DFT results

Calculations on trigonal MoVTe2Cl2 (space group P3m1, no. 156) with r²SCAN+rVV10 yield a largest atomic moment of 2.42 μB, a magnetisation of 0.00 T and a lead of parallel spins over the best other order of -70 meV per magnetic atom. Calculations on trigonal Mo3CsO8 (space group P-3m1, no. 164) with r²SCAN+U yield a largest atomic moment of 1.65 μB, a magnetisation of 0.00 T and a lead of parallel spins over the best other order of -10 meV per magnetic atom. Calculations on hexagonal Co3Pb2BaGe3O12 (space group P63, no. 173) with r²SCAN+U (remark: the magnetic order is undecided) yield a largest atomic moment of 2.49 μB, a magnetisation of 0.00 T and a lead of parallel spins over the best other order of -1.4 meV per magnetic atom. Calculations on rhombohedral NiSmO3 (space group R-3c, no. 167) with DFT (r2SCAN) (remark: 4f moments left out) yield a largest atomic moment of 0.96 μB, a magnetisation of 0.22 T, a size of the spin polarisation at Fermi level of 100 % and a lead of parallel spins over the best other order of 17 meV per magnetic atom. With r²SCAN+rVV10, we obtain for trigonal Al6ZnMn2Sb6Te3 (space group P31m, no. 157) a largest atomic moment of 4.31 μB, a magnetisation of 0.00 T and a lead of parallel spins over the best other order of -50.4 meV per magnetic atom. With r²SCAN+U, we obtain for cubic V2SiO4 (space group Fd-3m, no. 227) a largest atomic moment of 2.14 μB, a magnetisation of 0.00 T and a lead of parallel spins over the best other order of -350 meV per magnetic atom. With r²SCAN+U, we obtain for orthorhombic FeAsO4 (space group Pbcn, no. 60) a largest atomic moment of 4.04 μB, a magnetisation of 0.00 T and a lead of parallel spins over the best other order of -82 meV per magnetic atom. Measurements on FeAsO4 (P21/c) find an ordered moment of 4.01 μB (for Fe, 4.2 K, time-of-flight neutron powder diffraction). With r²SCAN+rVV10, we obtain for 2H-TaTe2 a largest atomic moment of 0.45 μB, a magnetisation of 0.00 T, a size of the spin polarisation at Fermi level of 0.00 % and a lead of parallel spins over the best other order of -12 meV per magnetic atom. With DFT (r2SCAN), we obtain for rhombohedral Co3Hf (space group R-3m, no. 166) a largest atomic moment of 1.62 μB, a magnetisation of 0.82 T, a size of the spin polarisation at Fermi level of 53 % and a lead of parallel spins over the best other order of 31 meV per magnetic atom. As measured, Co3Hf (C15, Fd-3m) has a saturation moment per atom of 0.09 μB. With r²SCAN+U, we obtain for monoclinic TiCuGd2O6 (space group P21/c, no. 14) a largest atomic moment of 6.84 μB, a magnetisation of 0.00 T and a lead of parallel spins over the best other order of -38 meV per magnetic atom. With DFT (r2SCAN), we obtain for orthorhombic SnMn2S4 (space group Cmmm, no. 65) a largest atomic moment of 4.33 μB, a magnetisation of 0.00 T and a lead of parallel spins over the best other order of -94 meV per magnetic atom. With r²SCAN+U, we obtain for monoclinic NiCu3O4 (space group C2/m, no. 12) a largest atomic moment of 0.65 μB, a magnetisation of 0.00 T and a lead of parallel spins over the best other order of -39 meV per magnetic atom. Calculations on CoPd2Cu (space group P-6m2) with DFT (r2SCAN) yield a largest atomic moment of 2.21 μB, a magnetisation of 0.54 T, a size of the spin polarisation at Fermi level of 67 % and a lead of parallel spins over the best other order of 13 meV per magnetic atom. Calculations on rhombohedral ZrRh2NiO6 (space group R3, no. 146) with DFT (r2SCAN) yield a largest atomic moment of 1.57 μB, a magnetisation of 0.21 T and a lead of parallel spins over the best other order of 3 meV per magnetic atom. Calculations on tetragonal AlInMnS4 (space group I-4, no. 82) with DFT (r2SCAN) yield a largest atomic moment of 4.22 μB, a magnetisation of 0.00 T and a lead of parallel spins over the best other order of -5 meV per magnetic atom. With DFT (r2SCAN), we obtain for monoclinic Mn4RbO8 (space group P2/m, no. 10) (remark: the magnetic order is undecided) a largest atomic moment of 3.16 μB, a magnetisation of 0.08 T and a lead of parallel spins over the best other order of -24 meV per magnetic atom. Calculations on trigonal GeTc2O6 (space group P-31m, no. 162) with DFT (r2SCAN) yield a largest atomic moment of 1.06 μB, a magnetisation of 0.00 T and a lead of parallel spins over the best other order of -57 meV per magnetic atom. With DFT (r2SCAN), we obtain for orthorhombic Al2Cr3Ge4 (space group Fdd2, no. 43) a largest atomic moment of 2.61 μB, a magnetisation of 0.00 T and a size of the spin polarisation at Fermi level of 0.00 %. Calculations on monoclinic CrLi2O3 (space group C2/c, no. 15) with r²SCAN+U yield a largest atomic moment of 1.67 μB, a magnetisation of 0.00 T and a lead of parallel spins over the best other order of -23 meV per magnetic atom. With DFT (r2SCAN), we obtain for orthorhombic VGe (space group Pnma, no. 62) a largest atomic moment of 1.51 μB, a magnetisation of 0.00 T, a size of the spin polarisation at Fermi level of 0.00 % and a lead of parallel spins over the best other order of -64.1 meV per magnetic atom. Calculations on tetragonal Ni2LiO4 (space group I41/amd, no. 141) with r²SCAN+U (remark: the magnetic order is undecided) yield a largest atomic moment of 0.67 μB, a magnetisation of 0.18 T, a size of the spin polarisation at Fermi level of 100 % and a lead of parallel spins over the best other order of 2 meV per magnetic atom. Calculations on Gd2RuN3 (space group Immm) with DFT (r2SCAN) yield a largest atomic moment of 6.86 μB, a magnetisation of 1.92 T, a size of the spin polarisation at Fermi level of 40 % and a lead of parallel spins over the best other order of 11 meV per magnetic atom. With r²SCAN+rVV10, we obtain for orthorhombic SnMnN2 (space group Pna21, no. 33) a largest atomic moment of 3.85 μB, a magnetisation of 0.00 T and a lead of parallel spins over the best other order of -164 meV per magnetic atom. Calculations on monoclinic ordered Cs0.25Rb0.75IrTaO6 (space group C2, no. 5) with DFT (r2SCAN) yield a largest atomic moment of 1.06 μB, a magnetisation of 0.00 T and a lead of parallel spins over the best other order of -5 meV per magnetic atom. Calculations on cubic WNaK2F6 (space group Fm-3m, no. 225) with r²SCAN+U (remark: the magnetic order is undecided) yield a largest atomic moment of 1.48 μB, a magnetisation of 0.23 T and a lead of parallel spins over the best other order of 0.0 meV per magnetic atom. With DFT (r2SCAN), we obtain for tetragonal FeMo8Ta (space group P4mm, no. 99) (remark: the magnetic order is undecided) a largest atomic moment of 2.72 μB, a magnetisation of 0.17 T, a size of the spin polarisation at Fermi level of 13 % and a lead of parallel spins over the best other order of 3.5 meV per magnetic atom. Calculations on KMnVO4 (space group R-3) with r²SCAN+U yield a largest atomic moment of 4.16 μB, a magnetisation of 0.00 T and a lead of parallel spins over the best other order of -60 meV per magnetic atom. Calculations on hexagonal TaTiN2 (space group P63/mmc, no. 194) with DFT (r2SCAN) (remark: the magnetic order is undecided) yield a largest atomic moment of 0.28 μB, a magnetisation of 0.13 T, a size of the spin polarisation at Fermi level of 5 % and a lead of parallel spins over the best other order of 2 meV per magnetic atom. Calculations on Ba4SrFeSb2O12 (space group Aea2) with r²SCAN+U yield a largest atomic moment of 3.15 μB, a magnetisation of 0.00 T and a lead of parallel spins over the best other order of -1 meV per magnetic atom. With DFT (r2SCAN), we obtain for tetragonal NiCo2Fe3Si2 (space group P-4m2, no. 115) a largest atomic moment of 2.99 μB, a magnetisation of 1.49 T, a size of the spin polarisation at Fermi level of 35 % and a lead of parallel spins over the best other order of 60 meV per magnetic atom. With DFT (r2SCAN), we obtain for monoclinic MnCaNH (space group P21/m, no. 11) a largest atomic moment of 3.39 μB and a magnetisation of 0.00 T. With r²SCAN+U, we obtain for KFePt2O6 (space group P-31m) (remark: the magnetic order is undecided) a largest atomic moment of 3.99 μB, a magnetisation of 0.37 T and a lead of parallel spins over the best other order of 0.0 meV per magnetic atom.